Calculated properties

AlBiO3 [C2/m] ((001)-plane biaxial strain: +2%) was studied in PET-OMat-S+D3(BJ) (machine-learned potential), where its energy relative to the unstrained structure equals 5.023 meV per atom and its average in-plane normal stress (+ tensile, − compressive) equals 3.281 GPa. V2GaB [P63/mmc] (on the lattice of V2GaC) was studied in DFT-HSE06, where its calculated band gap equals 0.00 eV. Within DFT-PBEsol, VAs [I4_1md] is found to have a single-crystal elastic constant C44 of 103.4 GPa, a Poisson's ratio (Hill) of 0.256, a longitudinal wave speed c_L in a polycrystal of 6.410 km/s, a S-wave velocity of the polycrystalline material of 3.669 km/s and a Debye temperature (elastic) of 496.6 K. Within SevenNet-0 (machine-learned potential), LiGaSe2 [P-4m2] (remark: without LO-TO splitting) is found to have a top zone-centre optical mode of 291 cm⁻¹. Within DFT-HSE06, Cd3SbCl3 [Pm] is found to have a heat of formation of -0.82 eV atom⁻¹. Kr [Fm-3m] was studied in PBEsol+D3(BJ)+SOC (remark: doubtful), where its harmonic mean of the directional hole effective masses equals 2.573 m₀. Within DFT-r2SCAN, In5C3As [P6_3mc] is found to have a reflectance R at λ = 589 nm of 38.25 %, a real part of the complex refractive index at 589 nm of 3.787, an optical extinction coefficient at a wavelength of 589 nm of 1.272, a real part of the complex refractive index at 193 nm of 1.516 and an optical extinction coefficient at a wavelength of 193 nm of 2.174. Within rVV10, C28H26Ge2 [P-1] is found to have a heat of formation of -0.02 eV atom⁻¹. Within LAK, Sr2Pd4ZnGe3 [P-4m2] (using the Sr2Pd4ZnSi3 cell parameters) is found to have a density of states within about 0.2 eV of the Fermi energy of 0.471 states/eV per atom. Within HSEsol, a sheet of Sn2ZrS6 is found to have an electron affinity of 5.55 eV. Ca2Pd2Ag [C2/c] was studied in DFT-PBEsol, where its Debye temperature (elastic) equals 240.0 K. Zr4FePdP2 [Pm] was studied in DFT-r2SCAN, where its calculated band gap equals 0.00 eV. Within DFT-PBEsol, Ti7Ni6 [R-3m] is found to have a single-crystal elastic constant C33 of 248.8 GPa, a single-crystal elastic constant C44 of 56.34 GPa, a Poisson's ratio (Hill) of 0.303, a longitudinal wave speed c_L in a polycrystal of 6.385 km/s, a S-wave velocity of the polycrystalline material of 3.393 km/s and a Debye temperature (elastic) of 477.7 K. Al2B3N3As2 [R3m] was studied in vdW-DF2, where its density of states within about 0.2 eV of the Fermi energy equals 0.120 states/eV per atom. Within MEAM (force field), B2 MnNi is found to have an atomic volume of 11.7 Å³ per atom. Measurements on it find a volume of 13.23 Å³/atom (diffraction). Sc2Co3Ga [R-3m] was studied in MACE-MPA-0 (machine-learned potential) (remark: without LO-TO splitting), where its top zone-centre optical mode equals 306 cm⁻¹. Lu2SSe2 [Immm] (+2% uniaxial strain along [001]) was studied in AM05, where its electron effective mass equals 0.36 m₀. Hf2Nb2CN [P3m1] (using the Ti2Nb2CN cell parameters) was studied in DFT-HSE06, where its density of states within about 0.2 eV of the Fermi energy equals 0.381 states/eV per atom. Within DFT-r2SCAN, MgTlAlTe4 [I-4] (on the lattice of MgInAlTe4) is found to have a calculated lowest direct bandgap of 1.075 eV. Hf2TiGe [Cmcm] was studied in WC (remark: doubtful: it includes the strain energy of another functional's geometry), where its heat of formation equals -0.34 eV atom⁻¹. Within DFT-HSE06, Au3PTe2S2 [Pc] is found to have a calculated band gap of 0.95 eV. CI3F3Si [C2/m] (at a pressure of 3 GPa) was studied in HSE06+D3, where its lattice parameter a equals 12.13 angstrom, its lattice parameter b equals 9.767 angstrom, its unit cell dimension c equals 6.525 angstrom, its volumetric mass density equals 4.177 g/cc, its average nearest-neighbor distance equals 1.811 angstrom and its min. I–1NN distance equals 2.382 angstrom. K5AgO2Se [P4/mmm] ([001] axis strained uniaxially by +2%) was studied in PET-OMat-S+D3(BJ) (machine-learned potential), where its atomic volume equals 28.4 Å³ per atom. PdTe2Br6 [P-1] (at a pressure of 6 GPa) was studied in rVV10 (remark: doubtful: the gap is so narrow that the bands may be inverted), where its harmonic mean of the directional hole effective masses equals 0.558 m₀.